First-principles data

Task: estimate the PBEsol+DMFT at 600 K with a fixed double counting, paramagnetic result for Hg2Pd3VSe6 (P-3m1, no. 164) (double counting: fixed, kelvin: 600).
Answer: DMFT bandgap Eg in the PM phase 0.0 eV, DFT+DMFT mass enhancement factor 3.2, Sommerfeld parameter γ per f.u. in dynamical mean-field theory (DMFT) 59.5 mJ/(mol K²), maximum persistent local moment μ_loc (one Cartesian component, paramagnetic DMFT) 2.0 Bohr magnetons and largest instantaneous local magnetic moment along one axis from DMFT 2.43 Bohr magnetons

Task: estimate the PBEsol+DMFT at 600 K with a fixed double counting, paramagnetic result for MnRuRhGe (P4/nmm) (double counting: fixed, kelvin: 600).
Answer: DMFT bandgap Eg in the PM phase 0.0 eV, maximum persistent local moment μ_loc (one Cartesian component, paramagnetic DMFT) 3.7 Bohr magnetons and largest instantaneous local magnetic moment along one axis from DMFT 3.82 Bohr magnetons

Task: estimate the PBEsol+DMFT at 600 K with a fixed double counting, paramagnetic result for Ni5CuP (P4/mmm, no. 123) (double counting: fixed, kelvin: 600).
Answer: DMFT bandgap Eg in the PM phase 0.0 eV, DFT+DMFT mass enhancement factor 1.5, Sommerfeld parameter γ per f.u. in dynamical mean-field theory (DMFT) 16.3 mJ/(mol K²), maximum persistent local moment μ_loc (one Cartesian component, paramagnetic DMFT) 0.2 Bohr magnetons and largest instantaneous local magnetic moment along one axis from DMFT 1.01 Bohr magnetons

Q: What does PBEsol+DMFT at 600 K, paramagnetic give for Rb4CoO2F3 (P4/nmm, no. 129) (double counting: following, kelvin: 600)?
A: The DMFT bandgap Eg in the PM phase is 2.3 eV, the maximum persistent local moment μ_loc (one Cartesian component, paramagnetic DMFT) is 3.7 Bohr magnetons and the largest instantaneous local magnetic moment along one axis from DMFT is 3.71 Bohr magnetons.

Q: What does PBEsol+DMFT at 600 K with a fixed double counting, paramagnetic give for NiPd (P4/nmm, no. 129) (double counting: fixed, kelvin: 600)?
A: The DMFT bandgap Eg in the PM phase is 0.0 eV, the DFT+DMFT mass enhancement factor is 2.3, the Sommerfeld parameter γ per f.u. in dynamical mean-field theory (DMFT) is 37.0 mJ/(mol K²), the maximum persistent local moment μ_loc (one Cartesian component, paramagnetic DMFT) is 0.6 Bohr magnetons and the largest instantaneous local magnetic moment along one axis from DMFT is 1.07 Bohr magnetons.

Q: What does PBEsol+DMFT at 600 K with a fixed double counting, paramagnetic give for AgV2S4 (C2/m, no. 12) (double counting: fixed, kelvin: 600)?
A: The DMFT bandgap Eg in the PM phase is 0.0 eV, the DFT+DMFT mass enhancement factor is 2.2, the Sommerfeld parameter γ per f.u. in dynamical mean-field theory (DMFT) is 53.3 mJ/(mol K²), the maximum persistent local moment μ_loc (one Cartesian component, paramagnetic DMFT) is 1.1 Bohr magnetons and the largest instantaneous local magnetic moment along one axis from DMFT is 2.05 Bohr magnetons.

Task: estimate the PBEsol+DMFT at 600 K, paramagnetic result for FeVWO7 (R3) (double counting: following, kelvin: 600).
Answer: DMFT bandgap Eg in the PM phase 2.8 eV, maximum persistent local moment μ_loc (one Cartesian component, paramagnetic DMFT) 4.7 Bohr magnetons and largest instantaneous local magnetic moment along one axis from DMFT 4.69 Bohr magnetons

Task: estimate the PBEsol+DMFT at 600 K with a fixed double counting, paramagnetic result for In2CrS4 (I4_1/amd, no. 141) (double counting: fixed, kelvin: 600).
Answer: DMFT bandgap Eg in the PM phase 0.0 eV, DFT+DMFT mass enhancement factor 2.1, Sommerfeld parameter γ per f.u. in dynamical mean-field theory (DMFT) 24.0 mJ/(mol K²), maximum persistent local moment μ_loc (one Cartesian component, paramagnetic DMFT) 4.0 Bohr magnetons and largest instantaneous local magnetic moment along one axis from DMFT 4.07 Bohr magnetons

Q: What does PBEsol+DMFT at 600 K, paramagnetic give for KCo4O8 (I4/m, no. 87) (double counting: following, kelvin: 600)?
A: The DMFT bandgap Eg in the PM phase is 0.0 eV, the DFT+DMFT mass enhancement factor is 1.9, the Sommerfeld parameter γ per f.u. in dynamical mean-field theory (DMFT) is 98.6 mJ/(mol K²), the maximum persistent local moment μ_loc (one Cartesian component, paramagnetic DMFT) is 0.5 Bohr magnetons and the largest instantaneous local magnetic moment along one axis from DMFT is 1.46 Bohr magnetons.

Task: estimate the PBEsol+DMFT at 600 K with a fixed double counting, paramagnetic result for Ni6InSn (P-6m2, no. 187) (double counting: fixed, kelvin: 600).
Answer: DMFT bandgap Eg in the PM phase 0.0 eV, DFT+DMFT mass enhancement factor 1.6, Sommerfeld parameter γ per f.u. in dynamical mean-field theory (DMFT) 19.3 mJ/(mol K²), maximum persistent local moment μ_loc (one Cartesian component, paramagnetic DMFT) 0.1 Bohr magnetons and largest instantaneous local magnetic moment along one axis from DMFT 0.99 Bohr magnetons

Q: What does PBEsol+DMFT at 600 K with a fixed double counting, paramagnetic give for Co2ZrIn (Fm-3m, no. 225) (double counting: fixed, kelvin: 600)?
A: The DMFT bandgap Eg in the PM phase is 0.0 eV, the DFT+DMFT mass enhancement factor is 2.0, the Sommerfeld parameter γ per f.u. in dynamical mean-field theory (DMFT) is 29.5 mJ/(mol K²), the maximum persistent local moment μ_loc (one Cartesian component, paramagnetic DMFT) is 0.5 Bohr magnetons and the largest instantaneous local magnetic moment along one axis from DMFT is 1.46 Bohr magnetons.

Task: estimate the PBEsol+DMFT at 600 K, paramagnetic result for K2NiBr3Cl (Immm, no. 71) (double counting: following, kelvin: 600).
Answer: DMFT bandgap Eg in the PM phase 3.9 eV, maximum persistent local moment μ_loc (one Cartesian component, paramagnetic DMFT) 1.9 Bohr magnetons and largest instantaneous local magnetic moment along one axis from DMFT 1.90 Bohr magnetons

Task: estimate the PBEsol+DMFT at 600 K, paramagnetic result for Cu2TcCl6 (R-3) (double counting: following, kelvin: 600).
Answer: DMFT bandgap Eg in the PM phase 1.3 eV, maximum persistent local moment μ_loc (one Cartesian component, paramagnetic DMFT) 2.8 Bohr magnetons and largest instantaneous local magnetic moment along one axis from DMFT 3.00 Bohr magnetons

Q: What does PBEsol+DMFT at 600 K, paramagnetic give for orthorhombic LuFeO3 (Pnma) (double counting: following, kelvin: 600)?
A: The DMFT bandgap Eg in the PM phase is 3.3 eV, the maximum persistent local moment μ_loc (one Cartesian component, paramagnetic DMFT) is 4.7 Bohr magnetons and the largest instantaneous local magnetic moment along one axis from DMFT is 4.69 Bohr magnetons.
In the lab, LuFeO3 (orthorhombic perovskite, Pnma) shows an optical gap of 2.06 eV (powder, direct-transition Tauc fit, UV-vis absorbance).

Q: What does PBEsol+DMFT at 600 K, paramagnetic give for KTiO2 (R-3m) (double counting: following, kelvin: 600)?
A: The DMFT bandgap Eg in the PM phase is 0.0 eV, the DFT+DMFT mass enhancement factor is 2.5, the Sommerfeld parameter γ per f.u. in dynamical mean-field theory (DMFT) is 17.6 mJ/(mol K²), the maximum persistent local moment μ_loc (one Cartesian component, paramagnetic DMFT) is 0.6 Bohr magnetons and the largest instantaneous local magnetic moment along one axis from DMFT is 1.34 Bohr magnetons.

Q: What does PBEsol+DMFT at 600 K with a fixed double counting, paramagnetic give for SrNi12 (I4/mmm, no. 139) (double counting: fixed, kelvin: 600)?
A: The DMFT bandgap Eg in the PM phase is 0.0 eV, the DFT+DMFT mass enhancement factor is 2.5, the Sommerfeld parameter γ per f.u. in dynamical mean-field theory (DMFT) is 213.1 mJ/(mol K²), the maximum persistent local moment μ_loc (one Cartesian component, paramagnetic DMFT) is 0.4 Bohr magnetons and the largest instantaneous local magnetic moment along one axis from DMFT is 1.03 Bohr magnetons.

Q: What does PBEsol+DMFT at 600 K with no U on the anions and a fixed double counting, paramagnetic give for NiPtO2 (R-3m, no. 166) (double counting: fixed, kelvin: 600)?
A: The DMFT bandgap Eg in the PM phase is 0.0 eV, the DFT+DMFT mass enhancement factor is 3.0, the Sommerfeld parameter γ per f.u. in dynamical mean-field theory (DMFT) is 21.9 mJ/(mol K²), the maximum persistent local moment μ_loc (one Cartesian component, paramagnetic DMFT) is 0.9 Bohr magnetons and the largest instantaneous local magnetic moment along one axis from DMFT is 1.43 Bohr magnetons.

Task: estimate the PBEsol+DMFT at 600 K, paramagnetic result for LaAcTi2O6 (Imm2, no. 44) (double counting: following, kelvin: 600).
Answer: DMFT bandgap Eg in the PM phase 0.0 eV, DFT+DMFT mass enhancement factor 2.1, Sommerfeld parameter γ per f.u. in dynamical mean-field theory (DMFT) 26.2 mJ/(mol K²), maximum persistent local moment μ_loc (one Cartesian component, paramagnetic DMFT) 0.5 Bohr magnetons and largest instantaneous local magnetic moment along one axis from DMFT 1.35 Bohr magnetons

Task: estimate the PBEsol+DMFT at 600 K with a fixed double counting, paramagnetic result for ScFe2 (Fd-3m) (double counting: fixed, kelvin: 600).
Answer: DMFT bandgap Eg in the PM phase 0.0 eV, DFT+DMFT mass enhancement factor 2.4, Sommerfeld parameter γ per f.u. in dynamical mean-field theory (DMFT) 39.4 mJ/(mol K²), maximum persistent local moment μ_loc (one Cartesian component, paramagnetic DMFT) 1.1 Bohr magnetons and largest instantaneous local magnetic moment along one axis from DMFT 2.07 Bohr magnetons

Task: estimate the PBEsol+DMFT at 600 K with a fixed double counting, paramagnetic result for YCo4Cu (P-6m2) (double counting: fixed, kelvin: 600).
Answer: DMFT bandgap Eg in the PM phase 0.0 eV, DFT+DMFT mass enhancement factor 2.0, Sommerfeld parameter γ per f.u. in dynamical mean-field theory (DMFT) 49.0 mJ/(mol K²), maximum persistent local moment μ_loc (one Cartesian component, paramagnetic DMFT) 0.6 Bohr magnetons and largest instantaneous local magnetic moment along one axis from DMFT 1.56 Bohr magnetons

Q: What does PBEsol+DMFT at 600 K with a fixed double counting, paramagnetic give for FeCoSi (Pnma, no. 62) (double counting: fixed, kelvin: 600)?
A: The DMFT bandgap Eg in the PM phase is 0.0 eV, the DFT+DMFT mass enhancement factor is 2.6, the Sommerfeld parameter γ per f.u. in dynamical mean-field theory (DMFT) is 34.8 mJ/(mol K²), the maximum persistent local moment μ_loc (one Cartesian component, paramagnetic DMFT) is 1.3 Bohr magnetons and the largest instantaneous local magnetic moment along one axis from DMFT is 2.07 Bohr magnetons.

Task: estimate the PBEsol+DMFT at 600 K with a fixed double counting, paramagnetic result for Lu2Co11Ni6 (R-3m) (double counting: fixed, kelvin: 600).
Answer: DMFT bandgap Eg in the PM phase 0.0 eV, DFT+DMFT mass enhancement factor 2.2, Sommerfeld parameter γ per f.u. in dynamical mean-field theory (DMFT) 316.9 mJ/(mol K²), maximum persistent local moment μ_loc (one Cartesian component, paramagnetic DMFT) 1.0 Bohr magnetons and largest instantaneous local magnetic moment along one axis from DMFT 1.65 Bohr magnetons

Task: estimate the PBEsol+DMFT at 600 K, paramagnetic result for Sr3Fe2O5Cl2 (I4/mmm, no. 139) (double counting: following, kelvin: 600).
Answer: DMFT bandgap Eg in the PM phase 2.6 eV, maximum persistent local moment μ_loc (one Cartesian component, paramagnetic DMFT) 4.6 Bohr magnetons and largest instantaneous local magnetic moment along one axis from DMFT 4.67 Bohr magnetons
Measurements on Sr3Fe2O5Cl2 (I4/mmm) find an optical gap of 2.2 eV (from a Tauc plot that assumes a direct gap, at room temperature, by spectroscopic ellipsometry, on a single crystal).

Task: estimate the PBEsol+DMFT at 600 K with a fixed double counting, paramagnetic result for CoFeSeS3 (Pm, no. 6) (double counting: fixed, kelvin: 600).
Answer: DMFT bandgap Eg in the PM phase 0.0 eV, DFT+DMFT mass enhancement factor 2.7, Sommerfeld parameter γ per f.u. in dynamical mean-field theory (DMFT) 24.1 mJ/(mol K²), maximum persistent local moment μ_loc (one Cartesian component, paramagnetic DMFT) 0.8 Bohr magnetons and largest instantaneous local magnetic moment along one axis from DMFT 1.52 Bohr magnetons